First-principles data

NaTaO3 (R-3) by DFT (r2SCAN) (remark: without LO-TO splitting) -> highest optical phonon frequency at Γ 797 1/cm
Cu<sub>2</sub>GeS<sub>3</sub> (Imm2) by DFT (r2SCAN) -> atomic volume 18 Å³ per atom
NbW<sub>2</sub>Mo<sub>9</sub> (Immm), +1.5% biaxial strain parallel to (010) by DFT (r2SCAN) -> softest optical mode frequency at q = 0 (negative if unstable) 134.6 1/cm
Hf2SnS4TeSe (Cm) by r2SCAN+D3(BJ) (remark: doubtful: the gap is so narrow that the bands may be crossed or inverted) -> theoretical smallest valence-to-conduction band gap at the same k-point 0.943 eV
GaAl<sub>2</sub>N<sub>2</sub>P (Cm), +2.4% biaxial strain parallel to (100) by DFT-PBEsol -> theoretical smallest valence-to-conduction band gap at the same k-point 0.268 eV
ScNiMg (P-62m) by DFT (r2SCAN) -> crystallographic density D<sub>x</sub> 4.045 g/cm³, average nearest-neighbor distance 2.667 Å, a-axis lattice constant 7.002 Å, lattice constant c 3.711 Å, mean distance between the magnesium site and the 12 closest atoms 2.920 Å
Ag<sub>2</sub>Au (I4/mmm) by DFT (r2SCAN) -> softest optical mode frequency at q = 0 (negative if unstable) 77.27 1/cm
InAl<sub>2</sub>Se<sub>3</sub> (C2/m) by DFT (LDA) -> average electron effective mass 0.28 m₀
CaLaCoGa (F-43m) by DFT (r2SCAN) (remark: not the ground state) -> softest optical mode frequency at q = 0 (negative if unstable) 79.79 1/cm
VMo (Fd-3m) by DFT (r2SCAN) -> a-axis lattice constant 6.136 Å, crystallographic density D<sub>x</sub> 8.446 g/cm³, average nearest-neighbor distance 2.657 Å
Al<sub>6</sub>PAs<sub>5</sub> (P-4m2), under an applied pressure of 1 GPa by GW (G0W0@r2SCAN) -> theoretical smallest valence-to-conduction band gap at the same k-point 2.221 eV
K3InBr4 (I4/mmm), +1.2% biaxial strain in the (001) plane by DFT (LDA) -> E(ε) − E(0) 1.641 meV/atom, mean in-plane stress (negative in compression) 0.641 GPa
ordered Cd<sub>0.5</sub>Hg<sub>0.5</sub>Se<sub>0.25</sub>Te<sub>0.75</sub> (R3m) by optB86b-vdW (remark: doubtful: it includes the strain energy of another functional's geometry) -> ΔH<sub>f</sub> -0.2 eV per atom
ZnIn<sub>3</sub>SbTe<sub>4</sub> (P1) by PET-OMat-S+D3(BJ) (machine-learned potential) -> Hill shear modulus 16.14 GPa, Hill Young's modulus E<sub>H</sub> 40.68 GPa, Poisson's ratio (Voigt–Reuss–Hill average) 0.260, longitudinal sound velocity v<sub>l</sub> (polycrystalline) 2.944 km/s, transverse elastic wave velocity in the polycrystal 1.676 km/s, Debye temperature Θ<sub>D</sub> from the average sound velocity 172.1 K
BaCaAs2 (P-6m2), +1% uniaxial strain along [1-100] by DFT (LDA) -> softest optical mode frequency at q = 0 (negative if unstable) 94.62 1/cm
TiNbMoCu (F-43m) by optB88-vdW -> atomic volume 16 Å³ per atom
Hf<sub>2</sub>WIn (P4/mmm) by rSCAN -> atomic volume 20 Å³ per atom
Sc<sub>2</sub>HfCo<sub>3</sub> (P4/mmm) by MACE-MPA-0 (machine-learned potential) -> atomic volume 15 Å³ per atom
AgAu<sub>2</sub>Cu<sub>2</sub> (C2/m) by PET-OMAD-S (machine-learned potential) -> transverse elastic wave velocity in the polycrystal 1.488 km/s, Debye temperature Θ<sub>D</sub> from the average sound velocity 204.4 K
ordered Cd<sub>0.75</sub>Hg<sub>0.25</sub>S<sub>0.5</sub>Te<sub>0.5</sub> (R3m) by DFT (r2SCAN) (remark: doubtful: the gap is so narrow that the bands may be crossed or inverted) -> theoretical smallest valence-to-conduction band gap at the same k-point 0.080 eV
Bi<sub>3</sub>InS<sub>6</sub> (R3m), +1.5% biaxial strain parallel to (0001) by DFT (LDA) -> atomic volume 24 Å³ per atom
1T-HfS<sub>2</sub> (P-3m1), +1.5% biaxial strain in (0001), no Poisson relaxation by DFT (LDA) (remark: without LO-TO splitting) -> highest optical phonon frequency at Γ 335 1/cm [experiment: unstrained HfS2 (P-3m1): highest zone-centre phonon 336 cm⁻¹ (single crystal, Raman scattering)]
Sc<sub>2</sub>SbSe (R3m), lattice parameters set to Sc<sub>2</sub>SbTe values by DFT (r2SCAN) -> N(E) within ~0.2 eV of E<sub>F</sub> 0.753 states/eV per atom, Fermi-surface average of v<sub>F</sub> 2.529 10⁵ m/s, free-carrier plasma energy averaged over all directions 2.620 eV, basal-plane Drude plasma energy ħω_p 2.959 eV, Drude plasma energy ħω_p along the c axis 1.755 eV, direction-averaged ρλ 20.21 10⁻¹⁶ Ω m²
CaLaRu<sub>2</sub>Sn<sub>2</sub> (P4mm), +3% biaxial strain parallel to (001) by MACE-MPA-0 (machine-learned potential) -> softest optical mode frequency at q = 0 (negative if unstable) 68.30 1/cm
Ir<sub>5</sub>Ni (P4/mmm), +2% biaxial strain parallel to (110) by PBEsol+SOC -> theoretical band gap 0.0 eV
Ta3W5 (I-4m2) by rev-vdW-DF2 (remark: doubtful: it includes the strain energy of another functional's geometry) -> ΔH<sub>f</sub> -0.1 eV per atom
AlAs (P4<sub>2</sub>/mnm) by DFT-PBEsol (remark: doubtful) -> Grüneisen coefficient at a temperature of 300 K 0.385 [experiment: AlAs (F-43m): Grüneisen parameter 0.66 (high-temperature value, thermal expansion)]
Sn<sub>3</sub>Si<sub>2</sub>Ge<sub>4</sub>C<sub>3</sub> (Cm) by DFT (r2SCAN) -> crystallographic density D<sub>x</sub> 5.445 g/cm³, average nearest-neighbor distance 2.111 Å, a-axis lattice constant 6.495 Å, cell parameter along the b axis 11.25 Å, lattice constant c 6.537 Å, conventional unit-cell parameter β 109.3 degrees
Co<sub>2</sub>RuSn (Fm-3m) by DFT (LDA) -> net spin moment 0.9 Bohr magnetons per atom
MnNiIrPt (Pmmm) by PET-OMat-S (machine-learned potential) -> atomic volume 13 Å³ per atom
ZrVS<sub>4</sub> (Cm) by r2SCAN+D3(BJ) -> net spin moment 0.2 Bohr magnetons per atom
CaAgSb (F-43m) by vdW-DF-cx (remark: doubtful: the gap is so narrow that the bands may be inverted) -> average electron effective mass 0.40 m₀